First-principles data

When GaIn₃P₂Sb₂ (C2) is calculated with MACE-MPA-0 (machine-learned potential), the lowest zone-centre optic mode frequency (negative when imaginary) is 52.96 1/cm.
We ran HSE06 on InAu₂Zr₃ (P4/mmm) and found that its lowest zone-centre optic mode frequency (negative when imaginary) is 58.89 1/cm.
Measurements on unstrained AlYO3 (Pnma) find a refractive index of 1.95 (single crystal, at 370 nm, Ce-activated). Measurements on unstrained AlYO3 (orthorhombic distorted perovskite (Pbnm), Pnma) find an electronic permittivity of 3.625 (single crystal, along b, 300 K, spectroscopic ellipsometry). When orthorhombic AlYO₃ ((001) plane strained biaxially by -0.8%) is calculated with PBEsol, the lowest zone-centre optic mode frequency (negative when imaginary) is 129.2 1/cm, the ε_∞ (isotropic average) is 4.163 and the mean long-wavelength refractive index is 2.040.
We ran HSE06 on Ti2MoAu (P4/mmm) and found that its lowest zone-centre optic mode frequency (negative when imaginary) is 117.6 1/cm.
We ran r²SCAN+D4 on Al₂In₃P₅ (I4̄m2) and found that its lowest zone-centre optic mode frequency (negative when imaginary) is 58.61 1/cm, its ε_∞ (isotropic average) is 8.550 and its mean long-wavelength refractive index is 2.924.
We ran vdW-DF-C09 on CH₄ (I4̄3m) (at a pressure of 1.5 GPa) and found that its lowest zone-centre optic mode frequency (negative when imaginary) is 342.7 1/cm.
We ran HSE06 on CaZr2Pd2 (I4/mmm) and found that its lowest zone-centre optic mode frequency (negative when imaginary) is 115.9 1/cm.
When InGaAl2N4 (P3m1) is calculated with PBEsol, the lowest zone-centre optic mode frequency (negative when imaginary) is 82.16 1/cm, the direction-averaged lattice contribution to the thermal conductivity at 300 K is 83.12 W/(m K), the lattice contribution to the thermal conductivity normal to the c axis at 300 K is 102.2 W/(m K), the c-axis component of the lattice thermal conductivity tensor at 300 K is 45.04 W/(m K) and the isotropic average of the lattice thermal conductivity tensor at 300 K in the absence of isotopic disorder is 86.31 W/(m K).
When Hg4SSe3 (P-4m2) is calculated with PET-OMAD-S (machine-learned potential), the lowest zone-centre optic mode frequency (negative when imaginary) is 12.88 1/cm.
When SnBa₃O₄ (I4/mmm) is calculated with PBEsol, the lowest zone-centre optic mode frequency (negative when imaginary) is -329.3 1/cm.
When Ti3SSe3Te2 (P3m1) is calculated with rVV10, the lowest zone-centre optic mode frequency (negative when imaginary) is 18.66 1/cm.
We ran r2SCAN on Sr2PtO4 (Cmmm) and found that its lowest zone-centre optic mode frequency (negative when imaginary) is 87.28 1/cm.
We ran PET-OMAD-S (machine-learned potential) on PbCd3Te4 (Cm) and found that its lowest zone-centre optic mode frequency (negative when imaginary) is 21.57 1/cm.
When Ga₂Ag₂SeSTe₂ (C2) ((001) plane strained biaxially by +0.5%) is calculated with HSE06, the lowest zone-centre optic mode frequency (negative when imaginary) is 29.68 1/cm.
We ran PBEsol on wurtzite-kesterite ZnAg₂SiS₄ (uniaxially strained by -1% along [001]) and found that its lowest zone-centre optic mode frequency (negative when imaginary) is 36.80 1/cm.
When AlZn₃ (P6̄m2) is calculated with HSE06, the lowest zone-centre optic mode frequency (negative when imaginary) is 41.08 1/cm.